DFT results

- monoclinic Bi3SbS3Te3(010) surface in No. 8, 6.3-Å-thick slab: GGA-PBEsol ionisation energy 5.04 eV
- tetragonal Sc2AlN3(110) surface in No. 139, 11.0-Å-thick slab: r2SCANh calculated direct band gap 1.798 eV
- 1T-hafnium diselenide in No. 164, freestanding sheet, 3 layers thick: PBE+D3(BJ) mean nearest-neighbour distance 2.671 Å, thickness excluding van der Waals radii 15.37 Å, avg. interlayer spacing 6.095 Å
- AuIn2Sn2 in Fmm2: GGA-PBEsol enthalpy of formation -0.05 eV atom⁻¹
- CsRb3K2Br6 in Cmmm: GGA-PBE K0 14 GPa
- BP, (110) film, about 10 Å thick, with As for the outermost P: LAK CBM depth below vacuum 4.54 eV
- monoclinic CuAlI4 in No. 12, freestanding sheet, 3 layers thick: PBE+D3(BJ) calculated band gap Eg 0.47 eV
- GeSi3O8 in P2/m, neutral Ge vacancy, 48-atom cell, from the pure elements: GGA-PBEsol formation energy E_f 10.95 eV
- gamma-InSe in R3m, sheet, 2 layers: r2SCAN+D3(BJ) ionisation energy 5.91 eV
- Ti2IrPtSi4 in Pm, Hf substituting for Ti (site 2 of 2), 1 in 8: GGA-PBE (remark: doubtful: it includes the strain energy of another functional's geometry) ΔE_sub 0.33 eV
- zinc-blende GaP in F-43m, (110) surface, 5.8 Å film: MACE-MPA-0 (machine-learned potential) surface energy σ 0.74 J m-2 [measured: surface energy = 1.9 J/m² (zinc-blende, (110) face)]
- rhombohedral InCu3O2(0001) surface in No. 166, 6.5-Å-thick slab: PBEsol+D3(BJ) (remark: doubtful: it includes the strain energy of another functional's geometry) surface energy σ 0.40 J m-2
- Mo2C in Pbcn, (010) surface, 6.1 Å film: GGA-PBE surface energy σ 3.01 J m-2
- rhombohedral ScGa2AlO6 in No. 146: GGA-PBE average electron effective mass 0.35 m_e
- orthorhombic SrCu2O3(100) surface in No. 59, 8.0-Å-thick slab: GGA-PBE ionisation energy 4.22 eV
- monoclinic HfTi3O8 in No. 8, N on the O site (site 2 of 8), with 4.17% nitrogen: GGA-PBEsol calculated largest spacing between adjacent energy levels near the Fermi level 0.919 eV, calculated E_gap (HOMO-LUMO) 0.378 eV
- bcc iron(111) surface, 8.2-Å-thick slab: GGA-PBE average DOS within approximately ±0.2 eV of the Fermi level 1.152 states/eV per atom, spin polarisation in the vicinity of the Fermi level 9.58 %, maximum local spin moment 2.776 μB
- SnSiO4 in C2221: GGA-PBEsol lowest optical phonon frequency at Γ (imaginary shown as negative) 62.13 cm⁻¹, ε∞ (isotropic average) 2.818
- monoclinic W2MoGeSi5 in No. 8: GGA-PBEsol average DOS within approximately ±0.2 eV of the Fermi level 0.097 states/eV per atom
- orthorhombic GdCoNi4 in No. 65: PET-OMat-S (machine-learned potential) K0 140 GPa
- monoclinic Zr3Ge3N8 in No. 5, Al on the Ge site (site 2 of 2), substituted fraction x = 1/6: vdW-DF2 (remark: doubtful: it includes the strain energy of another functional's geometry) ΔE_sub -2.73 eV
- orthorhombic TiNbO4(010) surface in No. 65, 13.5-Å-thick slab: GGA-PBEsol work function φ 4.42 eV
- Nb2CAl MAX phase, neutral Nb vacancy, 32 atoms/cell: r²SCAN average DOS within approximately ±0.4 eV of the Fermi level 0.368 states/eV per atom
- rocksalt tantalum carbide(110) surface, 11.0-Å-thick slab: LDA work function φ 4.14 eV [measured: TaC (Fm-3m): work function = 3.8 eV]
- SnO in Pmn21: HSE06@PBE calculated band gap Eg 2.16 eV [measured: SnO (P4/nmm): band gap = 0.7 eV]
- triclinic NbVO5 in No. 1: GGA-PBE unit-cell parameter a 3.727 Å, unit cell dimension b 4.099 Å, lattice constant c 6.462 Å
- LiZn in Pm-3m, (110) surface, 10.7 Å film: MS2 average DOS within approximately ±0.2 eV of the Fermi level 0.369 states/eV per atom
- rhombohedral ScInN2 in No. 166: GGA-PBE average electron effective mass 0.41 m_e
- tetragonal tungsten trioxide in No. 129, neutral W interstitial, 32 atoms/cell: GGA-PBE (remark: doubtful: the moment doesn't fit the electron count, so bands are partly filled on this k-mesh) calculated largest spacing between adjacent energy levels near the Fermi level 0.954 eV, calculated E_gap (HOMO-LUMO) 0.000 eV [measured: WO3 (P21/c): band gap = 2.6 eV (n-type)]
- Sc4InN5 in C2/m, (110) surface, 12.1 Å film: r2SCAN+SOC (remark: doubtful: it includes the strain energy of another functional's geometry) surface energy σ 2.77 J m-2
- orthorhombic nickel monosilicide(100) surface in No. 62, 7.8-Å-thick slab: LDA (remark: doubtful: it includes the strain energy of another functional's geometry) surface energy σ 2.58 J m-2
- trigonal TaVC(11-20) surface in No. 156, 4.5-Å-thick slab: GGA-PBEsol average DOS within approximately ±0.2 eV of the Fermi level 0.927 states/eV per atom